Cu5As2 (Ibam): theory against experiment

Volume: calculated: r²SCAN+rVV10 13.25 Å³/atom; r2SCAN meta-GGA 13.43 Å³/atom | experiment: 13.57 Å³/atom (diffraction)